DFT results

Compound; Space group; Theory; Remark; Result; measured
L12 MgPt3; -; DFT-PBEsol; -; "ν_H 0.305; longitudinal acoustic velocity (polycrystalline average) 4.478 km/s; transverse elastic wave velocity in the polycrystal 2.371 km/s; elastic Debye temperature θ_D 320.4 K"; -
SrCaSn; F-43m; DFT-PBEsol; -; "ν_H 0.250; longitudinal acoustic velocity (polycrystalline average) 3.853 km/s; transverse elastic wave velocity in the polycrystal 2.224 km/s; elastic Debye temperature θ_D 218.4 K"; -
Co6NiAgCu4 intermetallic; Cm, #8; DFT (r2SCAN); -; "ν_H 0.330; longitudinal acoustic velocity (polycrystalline average) 5.268 km/s; transverse elastic wave velocity in the polycrystal 2.657 km/s; elastic Debye temperature θ_D 391.2 K"; -
scandium zinc oxide (Sc3ZnO); Pm-3m, #221; DFT-PBEsol; -; "ν_H 0.202; longitudinal acoustic velocity (polycrystalline average) 7.001 km/s; transverse elastic wave velocity in the polycrystal 4.278 km/s; elastic Debye temperature θ_D 557.8 K"; -
CaCu3Ge4O12; Im-3; DFT-PBEsol; -; "ν_H 0.257; longitudinal acoustic velocity (polycrystalline average) 7.850 km/s; transverse elastic wave velocity in the polycrystal 4.489 km/s; elastic Debye temperature θ_D 702.1 K"; -
hafnium gallium nitride (Hf6Ga2N); Fm-3m, #225; PET-OMat-S (machine-learned potential); -; "ν_H 0.359; longitudinal acoustic velocity (polycrystalline average) 3.908 km/s; transverse elastic wave velocity in the polycrystal 1.835 km/s; elastic Debye temperature θ_D 232.5 K"; -
La3CBi; Pm-3m; hybrid DFT (HSE06); -; "ν_H 0.231; longitudinal acoustic velocity (polycrystalline average) 4.035 km/s; transverse elastic wave velocity in the polycrystal 2.386 km/s; elastic Debye temperature θ_D 258.0 K"; -
CoPt3Al4 intermetallic; Im-3m, #229; DFT (r2SCAN); -; "ν_H 0.363; longitudinal acoustic velocity (polycrystalline average) 4.923 km/s; transverse elastic wave velocity in the polycrystal 2.285 km/s; elastic Debye temperature θ_D 319.1 K"; -
Pt; Fm-3m; DFT (r2SCAN); -; "ν_H 0.408; longitudinal acoustic velocity (polycrystalline average) 4.042 km/s; transverse elastic wave velocity in the polycrystal 1.592 km/s; elastic Debye temperature θ_D 216.2 K"; Poisson's ratio = 0.38 (polycrystal, 295 K), longitudinal speed of sound = 3.96 km/s (polycrystal, 293 K), transverse speed of sound = 1730 m/s, or 1.73 km/s (293 K), Debye temperature = 225 K
strontium iridium silicide (SrIrSi); P213, #198; DFT-PBEsol; -; "ν_H 0.411; longitudinal acoustic velocity (polycrystalline average) 3.845 km/s; transverse elastic wave velocity in the polycrystal 1.495 km/s; elastic Debye temperature θ_D 179.4 K"; -
ordered NpAs0.25P0.75; Im-3m, #229; DFT-PBEsol; -; "ν_H 0.382; longitudinal acoustic velocity (polycrystalline average) 3.534 km/s; transverse elastic wave velocity in the polycrystal 1.547 km/s; elastic Debye temperature θ_D 195.3 K"; -
ZrCuGa intermetallic; F-43m, #216; DFT-PBEsol; -; "ν_H 0.279; longitudinal acoustic velocity (polycrystalline average) 5.419 km/s; transverse elastic wave velocity in the polycrystal 3.002 km/s; elastic Debye temperature θ_D 385.4 K"; -
A15 Mo3Pt; Pm-3n; DFT (r2SCAN); -; "ν_H 0.356; longitudinal acoustic velocity (polycrystalline average) 5.607 km/s; transverse elastic wave velocity in the polycrystal 2.651 km/s; elastic Debye temperature θ_D 355.9 K"; -
palladium thallium chloride (PdTl2Cl6); Fm-3m, #225; optB88-vdW; -; "ν_H 0.309; longitudinal acoustic velocity (polycrystalline average) 2.649 km/s; transverse elastic wave velocity in the polycrystal 1.392 km/s; elastic Debye temperature θ_D 156.3 K"; -
BiTeS; C2/m, #12; DFT-PBEsol; -; "ν_H 0.343; longitudinal acoustic velocity (polycrystalline average) 2.694 km/s; transverse elastic wave velocity in the polycrystal 1.317 km/s; elastic Debye temperature θ_D 142.5 K"; -
yttrium aluminum nitride (Y6Al2N); Fm-3m, #225; DFT-PBEsol; -; "ν_H 0.220; longitudinal acoustic velocity (polycrystalline average) 5.223 km/s; transverse elastic wave velocity in the polycrystal 3.129 km/s; elastic Debye temperature θ_D 358.6 K"; -
CoNiAg14 intermetallic; Cmmm, #65; DFT-PBEsol; -; "ν_H 0.363; longitudinal acoustic velocity (polycrystalline average) 4.081 km/s; transverse elastic wave velocity in the polycrystal 1.893 km/s; elastic Debye temperature θ_D 252.5 K"; -
rock-salt magnesium selenide; -; HSE12; -; "ν_H 0.221; longitudinal acoustic velocity (polycrystalline average) 5.528 km/s; transverse elastic wave velocity in the polycrystal 3.309 km/s; elastic Debye temperature θ_D 399.3 K"; -
Cd4ZnHgS6; Cm; DFT-PBEsol; -; "ν_H 0.363; longitudinal acoustic velocity (polycrystalline average) 4.123 km/s; transverse elastic wave velocity in the polycrystal 1.913 km/s; elastic Debye temperature θ_D 222.8 K"; -
Nb3Mo5 intermetallic; Im-3m, #229; PET-OMAD-S (machine-learned potential); -; "ν_H 0.354; longitudinal acoustic velocity (polycrystalline average) 5.627 km/s; transverse elastic wave velocity in the polycrystal 2.675 km/s; elastic Debye temperature θ_D 355.2 K"; -
KScTeS; C2/m; DFT (r2SCAN); -; "ν_H 0.297; longitudinal acoustic velocity (polycrystalline average) 3.916 km/s; transverse elastic wave velocity in the polycrystal 2.105 km/s; elastic Debye temperature θ_D 229.4 K"; -
elemental sodium; Im-3m, #229; DFT (r2SCAN); -; ν_H 0.341; Poisson's ratio = 0.342 (bcc)
Nb5Fe intermetallic; C2/m, #12; DFT-PBEsol; -; "ν_H 0.361; longitudinal acoustic velocity (polycrystalline average) 5.576 km/s; transverse elastic wave velocity in the polycrystal 2.599 km/s; elastic Debye temperature θ_D 343.9 K"; -
sodium gallium hydride (Na3GaH6); Fm-3m, #225; DFT-PBEsol; -; "ν_H 0.378; longitudinal acoustic velocity (polycrystalline average) 4.514 km/s; transverse elastic wave velocity in the polycrystal 1.996 km/s; elastic Debye temperature θ_D 296.6 K"; -
iron nickel platinum nitride (Fe6NiPtN2); Fm-3m, #225; DFT-PBEsol; doubtful: two programs disagree under PBEsol; "ν_H 0.301; longitudinal acoustic velocity (polycrystalline average) 6.151 km/s"; -
PdNi5Te8; F-43m; MACE-MPA-0 (machine-learned potential); -; "ν_H 0.346; longitudinal acoustic velocity (polycrystalline average) 3.816 km/s; transverse elastic wave velocity in the polycrystal 1.852 km/s; elastic Debye temperature θ_D 219.2 K"; -
beryllium mercury sulfide (BeHg3S4); P-43m, #215; SevenNet-0 (machine-learned potential); -; "ν_H 0.331; longitudinal acoustic velocity (polycrystalline average) 3.493 km/s; transverse elastic wave velocity in the polycrystal 1.758 km/s; elastic Debye temperature θ_D 205.9 K"; -
magnesium indium oxide (Mg3InO); Pm-3m, #221; DFT (r2SCAN); -; "ν_H 0.284; longitudinal acoustic velocity (polycrystalline average) 5.471 km/s; transverse elastic wave velocity in the polycrystal 3.006 km/s; elastic Debye temperature θ_D 392.7 K"; -
Y2Ir2O7; Fd-3m; DFT-PBEsol; -; "ν_H 0.333; longitudinal acoustic velocity (polycrystalline average) 6.126 km/s; transverse elastic wave velocity in the polycrystal 3.065 km/s; elastic Debye temperature θ_D 450.3 K"; -
vanadium silver sulfide (V4AgS8); I-4m2, #119; DFT-PBEsol; -; "ν_H 0.399; longitudinal acoustic velocity (polycrystalline average) 5.063 km/s; transverse elastic wave velocity in the polycrystal 2.078 km/s; elastic Debye temperature θ_D 273.0 K"; -
MnVB6; Cm; DFT (r2SCAN); -; "ν_H 0.176; longitudinal acoustic velocity (polycrystalline average) 10.68 km/s; transverse elastic wave velocity in the polycrystal 6.694 km/s; elastic Debye temperature θ_D 1120 K"; -
fluorite-type cobalt disilicide; Fm-3m, #225; DFT-PBEsol; -; "ν_H 0.317; longitudinal acoustic velocity (polycrystalline average) 7.730 km/s; transverse elastic wave velocity in the polycrystal 4.004 km/s; elastic Debye temperature θ_D 575.1 K"; Debye temperature = 510 K